Calculated properties

ordered Al₀.₇₅Ga₀.₂₅Sb (space group No. 215) (+2% biaxial strain in the (001) plane) was studied in HSE06@PBE, where its theoretical bandgap energy equals 0.8 eV. Within PBE+D3(BJ), ordered Hf₀.₅Zr₀.₅Se₁.₅Te₁.₅ (space group No. 6) is found to have an electronic density of states near the Fermi level (within about 0.2 eV) of 0.226 states/eV per atom. Within PET-OMat-S (machine-learned potential), AgInOS (space group No. 156) is found to have a volume per atom of 20 Å3/atom. Within PET-OMAD-S (machine-learned potential), SrCaSi (space group No. 62) is found to have a volume per atom of 29 Å3/atom. When SrCaSi (Pnma) is measured, the volume is 30.63 Å³/atom (diffraction). Within PBEsol, ordered In₀.₅Al₀.₅P₀.₅Sb₀.₅ (space group No. 25) (-3% uniaxial strain along [001], other dimensions held) is found to have a mean distance to the closest neighbouring atom of 2.497 angstrom, a distance from phosphorus to the closest atom in its first coordination shell of 2.412 angstrom and a longest P–X distance (X = first-shell neighbor) of 2.555 angstrom. AgScO₂ (space group No. 166) (on the lattice of AgInO2) was studied in LDA, where its theoretical bandgap energy equals 1.9 eV. When unstrained AgScO2 (R-3m) is measured, the optical gap is 3.8 eV (powder, diffuse reflectance). HfZrO₃Te (space group No. 25) was studied in PBE (remark: doubtful: it relaxed to a cell whose proportions differ from the given one's by over 8%), where its volume per atom equals 20 Å3/atom. Within PBE, ordered Hf₀.₅Zr₀.₅SiO₄ (space group No. 119) (remark: doubtful) is found to have a conduction-band effective mass of 2.11 m₀.